Simulation summary

With r2SCAN, we obtain for a Ga3PAsSb(11-20) slab (No. 156) (6.1 Å film) a conduction band minimum below the vacuum level of 4.8 eV.

Calculations on the (001) surface of In2O3 (C2/m) (6.6 Å film) with vdW-DF2 yield a conduction band minimum below the vacuum level of 6.1 eV. When In2O3 (Ia-3) is measured, the electron affinity is 4.5 eV.

Calculations on a (10-10) film of MgTe (about 12 Å thick, with S for the outermost Te) with PBE yield a conduction band minimum below the vacuum level of 3.4 eV.

Calculations on a fluorite-type SrCl2(110) slab (No. 225) (22.0 Å film) with PBE yield a conduction band minimum below the vacuum level of 1.1 eV.

Calculations on a ThSbTe(100) slab (No. 129) (8.8 Å film) with r2SCAN yield a conduction band minimum below the vacuum level of 3.9 eV.

With HSEsol, we obtain for the (110) surface of zinc-blende CdS (F-43m) (12.4 Å film) a conduction band minimum below the vacuum level of 4.3 eV. In the lab, CdS (P63mc) shows an electron affinity of 4.8 eV (single crystal, photoemission).

Calculations on a two-dimensional crystal of InAlSe2 with PBEsol (remark: doubtful) yield a conduction band minimum below the vacuum level of 4.0 eV.

With HSE06@PBE, we obtain for a ZnSiN2(11-20) slab (No. 160) (7.6 Å film) a conduction band minimum below the vacuum level of 4.0 eV.